Simulation summary

[PBE] HfSSe [No. 62]: density ρ = 5.64 g/cm3, E_hull (compound itself excluded from the hull) = -1 meV per atom, cohesive energy = 5.49 eV per atom
[r2SCAN+rVV10] BeI4Mg [No. 112]: density ρ = 4.10 g/cm3, E_hull (compound itself excluded from the hull) = 45 meV per atom, cohesive energy = 2.81 eV per atom
[r2SCAN] AgF6NaPb2 [No. 146]: net spin moment = 0.00 μB per atom
[r2SCAN] hexagonal zirconium monoxide [No. 189]: V/N = 12.9 Å3/atom; vs lab value: ZrO (Fm-3m): volume = 12.33 Å³/atom (diffraction)
[r2SCAN] Ir5Nb2Pd [No. 123]: V/N = 14.9 Å3/atom
[r2SCAN+rVV10] KNaTe5 [No. 63]: density ρ = 4.76 g/cm3, E_hull (compound itself excluded from the hull) = 53 meV per atom, cohesive energy = 2.61 eV per atom
[r2SCAN] B3CoV [No. 63]: theoretical bandgap = 0.00 eV
[r2SCAN] Cl6Eu2Sr [No. 71]: ΔH_f = -2.78 eV per atom